crystal & symmetry & case & method & remark & result & lab value \\
\hline
Ba$_{2}$GaNbO$_{6}$ & Fm$\bar{3}$m & - & PBEsol & doubtful & average electron effective mass 1.58 m_0 & - \\
SrCaNi$_{2}$Sn$_{2}$Ge$_{4}$ & Aem2 & 2 + 2 superlattice & PET-OMat-S (machine-learned potential) & - & atomic volume 21.0 A^3/atom & - \\
Ti$_{3}$Nb & Pmmn & - & PBEsol & - & formation energy per atom 0.06 eV atom⁻¹ & - \\
Hf$_{2}$Ti$_{2}$Te$_{3}$Se$_{3}$ & P$\bar{1}$ & 2 + 2 superlattice & r2SCAN & - & electronic DOS in a window of about ±0.4 eV centered on the Fermi energy 0.504 states/eV per atom; electron spin polarization in an energy window around E$_{F}$ 21.88 %; maximum local spin moment 0.737 Bohr magnetons & - \\
B1 LaN & - & - & r2SCAN & - & a 5.299 Å; D$_{calc}$ 6.825 g/cm³; average nearest-neighbor distance 2.650 Å; average distance from La to its 6 nearest neighbors 2.650 Å & a = 5.3 Å (NaCl type), density 6.9 g/cm³ (X-ray density) \\
Ir$_{3}$Ge$_{2}$ & P$\bar{3}$m1 & - & r2SCAN & - & atomic volume 15.4 A^3/atom & - \\
Hf$_{2}$Zr$_{2}$RuRh$_{3}$ & Cm & 2 + 2 superlattice & HSE06 & - & calculated energy gap 0.00 eV & - \\
YPt$_{2}$Ga$_{2}$ & P4/nmm & - & TPSS & doubtful: it includes the strain energy of another functional's geometry & formation energy per atom -0.94 eV atom⁻¹ & - \\
ScCuSi & Pnma & - & vdW-DF-cx & doubtful: it includes the strain energy of another functional's geometry & formation energy per atom -0.69 eV atom⁻¹ & - \\
LiLa$_{2}$AuO$_{2}$Te$_{2}$ & P$\bar{4}$m2 & - & PBEsol & - & hole effective mass m$_{h}$* harmonically averaged over directions 0.364 m_0 & - \\
NaLiSc$_{2}$S$_{4}$ & P3m1 & 2 + 2 superlattice & mBJ & - & calculated energy gap 2.31 eV & - \\
Ni$_{2}$AlB$_{2}$ & Cmmm & - & PBEsol & - & electronic DOS in a window of about ±0.4 eV centered on the Fermi energy 0.252 states/eV per atom & - \\
Ba4PbP & P4/mmm & - & r2SCAN & - & formation energy per atom -0.85 eV atom⁻¹ & - \\
NaCuMnTe$_{2}$ & P3m1 & - & BEEF-vdW & - & magnetic moment 1.00 Bohr magnetons per atom & - \\
CuCd$_{5}$ & P4/mmm & - & PET-OMat-S (machine-learned potential) & - & elastic constant C$_{11}$ 59.49 GPa; elastic constant C$_{12}$ 50.03 GPa; elastic constant C$_{13}$ 43.56 GPa; elastic constant C$_{33}$ 53.72 GPa; elastic constant C$_{44}$ -1.78 GPa; highest Γ-point phonon frequency of the simulation cell 145.2 cm⁻¹ & - \\
RhAuIn$_{4}$ & P4/mmm & - & PBEsol & - & elastic constant C$_{33}$ 121.6 GPa; elastic constant C$_{44}$ 29.14 GPa; polycrystalline Poisson's ratio ν (Hill average) 0.368; aggregate compressional wave velocity V$_{P}$ 3.635 km/s; polycrystalline transverse sound velocity 1.659 km/s; Debye temperature Θ$_{D}$ from the average sound velocity 198.9 K & - \\
Rh$_{2}$CoAl$_{3}$ & Cmmm & - & PBEsol+DMFT & - & largest long-lived d-shell local moment in the paramagnetic state 0.218 Bohr magnetons; maximum equal-time d-shell moment 1.353 Bohr magnetons; quasiparticle mass renormalisation 1.285 & - \\
Pt$_{2}$Cu$_{3}$Au$_{3}$ & P2/c & 2 + 2 superlattice & r2SCAN & - & average distance from Au to its 12 nearest neighbors 2.786 Å; average distance from Cu to its 12 nearest neighbors 2.736 Å & - \\
BaS$_{3}$ & Aea2 & - & HSE06 & - & atomic volume 28.8 A^3/atom & BaS3 (P21212): volume 24.16 Å³/atom (diffraction) \\
Ni$_{2}$PdPtSi$_{2}$ & P2$_{1}$/m & 2 + 2 superlattice & PBEsol & - & formation energy per atom -0.72 eV atom⁻¹ & - \\
Pd$_{2}$AlCu & Pmma & 4 + 4 superlattice & SG4 & - & electronic DOS in a window of about ±0.4 eV centered on the Fermi energy 0.377 states/eV per atom & - \\
Ca2La2Zn2Al & R3m & 4 + 4 superlattice & r2SCAN & - & formation energy per atom -0.20 eV atom⁻¹ & - \\
Y$_{2}$ZnAl & P4/mmm & - & PET-OMAD-S (machine-learned potential) & - & bulk modulus K 60 GPa & - \\
YRhIn$_{2}$ & Cmcm & - & r2SCAN & - & electronic DOS in a window of about ±0.4 eV centered on the Fermi energy 0.520 states/eV per atom & - \\
CuAl$_{4}$ & C2/m & - & PBEsol & - & atomic volume 15.1 A^3/atom & - \\
NaAgCd$_{2}$In$_{2}$S$_{6}$ & Pc & 2 + 2 superlattice & HSE06 & - & D$_{calc}$ 4.180 g/cm³; average nearest-neighbor distance 2.491 Å; a 6.029 Å; cell parameter along the b axis 8.191 Å; length of lattice vector c 13.89 Å; β (conventional cell) 115.7 deg & - \\
LaYFe$_{2}$C$_{4}$ & P1 & 1 + 1 superlattice & HSE06 & doubtful: it includes the strain energy of another functional's geometry & formation energy per atom -0.09 eV atom⁻¹ & - \\
Ni$_{2}$Pd$_{2}$GeSi & P4/mmm & 2 + 2 superlattice & PBEsol & - & atomic volume 14.1 A^3/atom & - \\
Zr$_{6}$CN$_{2}$ & P$\bar{3}$1m & - & PBEsol & - & atomic volume 16.2 A^3/atom & - \\
Ag$_{2}$AlGaS$_{4}$ & P222$_{1}$ & 2 + 2 superlattice & HSE06 & - & calculated energy gap 2.69 eV & - \\
Mg$_{2}$SnGeO$_{6}$ & C2/m & 1 + 1 superlattice & SCAN & - & median optical transition energy 10.39 eV & - \\
MgZr2 & R-3m & - & LAK & - & electronic DOS in a window of about ±0.4 eV centered on the Fermi energy 0.630 states/eV per atom & - \\